Simulation summary

Calculations on Bi₂Sn₂S₅ (P3̄m1) with HSE06 yield a calculated VBM–CBM gap of 0.73 eV.
With r²SCAN+D4, we obtain for ThOSe (P4/nmm) a volume per atom of 19.1 Å3/atom. When it is measured, the volume is 19.10 Å³/atom (diffraction).
With r²SCAN+U+rVV10, we obtain for AlMoO3 (P21/m) a shear modulus μ of 62 GPa and a tensile modulus of 159 GPa.
Calculations on PbGeS2 (Pmc21) with HSE06+D3 yield an E_form of -0.45 eV/atom.
Calculations on the dilute limit of Pd doping in ordered Sn₀.₂₅Ge₀.₇₅ (P4̄m2) with r2SCAN yield a solution energy of Pd of 0.30 eV, a solution energy of Pd at the solubility limit of 1.31 eV and a lattice volume change per dissolved palladium atom of -6.0 Å3.
With r2SCAN, we obtain for Hf3Nb2Al3 (P63/mcm) a spin polarization of the current (negative for minority spin) of 0.00 %, a minimum directional plasma frequency of 1.97 eV, a free-carrier plasma frequency along the direction where it is highest of 3.43 eV, a ρλ product of 24.5 10⁻¹⁶ Ω m², a ρλ along the best axis of 16.0 10⁻¹⁶ Ω m² and a ρλ along the worst axis of 33.4 10⁻¹⁶ Ω m².
With r²SCAN+rVV10, we obtain for Na2MnO3 (C2/m) (face: (0 0 1)) an area-averaged γ of the equilibrium crystal shape (ECS) of 0.901 J m⁻², a relative area of the most exposed facet family in the Wulff construction of 64 %, an equilibrium morphology flatness of 1.01, an elongation of the equilibrium crystal habit of 1.07, a sphericity of the equilibrium crystal shape of 0.82 and a formation energy E_f of 5 nm NPs of -1.958 eV/atom.
Calculations on Sr₃Zr₂O₇ (I4/mmm) with a calculation of effective masses (r²SCAN on HSE06's structure, without spin-orbit coupling) yield a mean hole effective mass m_h* of 1.89 mₑ, an effective hole mass m_h* along the direction of smallest mass of 1.25 mₑ, a maximum eigenvalue of the hole effective-mass tensor of 2.54 mₑ, a DOS effective mass m_d* for holes of 3.04 mₑ, an energy separation between the highest and second-highest valence bands at the VBM k-point of 0.30 eV and a minimum VB1–VB2 splitting over states near the VBM of 0.00 eV.
Calculations on CaAl₂Se₂S₂ (Fddd) with HSE06 yield an E_form of -1.47 eV/atom.
Calculations on HfIr3 (Pm-3m) with r2SCAN yield a volume per atom of 15.3 Å3/atom. In the lab, HfIr3 (Pm-3m) shows a volume of 15.23 Å³/atom (diffraction).
With r2SCAN, we obtain for Na₃AsSe₃ (P2₁3) a shear modulus μ of 11 GPa and a tensile modulus of 29 GPa.
With r²SCAN+rVV10, we obtain for La₁₂Sn₅S₂₈ (P1) an E_form of -1.88 eV/atom.